Simulation summary

DFT (PBEsol) predicts that RbCdBr3 (No. 221) has a calculated smallest direct gap of 1.253 eV.
r2SCAN meta-GGA predicts that InAl2Sb3 (No. 1) (+3% uniaxial deformation along [001]) has a calculated smallest direct gap of 0.970 eV.
HSE06@PBE predicts that TaNbO5 (No. 25) has a calculated smallest direct gap of 4.569 eV.
DFT (PBEsol) predicts that ordered Mg0.5Zn0.5O (No. 187) has a calculated smallest direct gap of 1.917 eV. In experiments on Mg0.5Zn0.5O (alloy, P63mc), the band gap is 4.5 eV (film).
PBEsol0 predicts that ordered Na2Si0.5Ge0.5O3 (No. 8) (at a pressure of 6 GPa) has a calculated smallest direct gap of 6.288 eV.
DFT-LDA predicts that Pb2ZrSnO6 (No. 107) ((001) in-plane biaxial strain of +1%) has a calculated smallest direct gap of 2.520 eV.
rev-vdW-DF2 predicts that ordered GeS0.25Te0.75 (No. 6) (+1% uniaxial deformation along [001]) has a calculated smallest direct gap of 0.353 eV.
HSE06 hybrid DFT predicts that GeScSbS4 (No. 160) has a calculated smallest direct gap of 0.716 eV.
DFT-LDA predicts that Sc2GaAl3N6 (No. 156) has a calculated smallest direct gap of 1.773 eV.
DFT-LDA predicts that ordered W0.25Mo0.75S1.5Se0.5 (No. 156) ((0001) biaxial strain, ε_∥ = +3%, ε_⊥ = 0) (remark: doubtful: the gap is so narrow that the bands may be crossed or inverted) has a calculated smallest direct gap of 0.736 eV.
GLLB-SC predicts that LiAsF6 (No. 148) ((10-10) in-plane biaxial strain of +2%) has a calculated smallest direct gap of 8.584 eV.
HSE06@PBE gives H2TeO4 (No. 19) a calculated smallest direct gap of 3.542 eV.
HSE06 hybrid DFT gives ScIn2GaO6 (No. 187) a calculated smallest direct gap of 3.385 eV.
PBE0 gives InF3 (No. 167) a calculated smallest direct gap of 6.916 eV. In experiments on it, the band gap is 8.2 eV.
HSE06@PBE gives NaBiF4 (No. 166) a calculated smallest direct gap of 6.008 eV.
DFT (PBE) predicts that Zn2Ga3AlO8 (R-3m) (+1.5% biaxial strain in the (0001) plane) has a calculated smallest direct gap of 2.737 eV.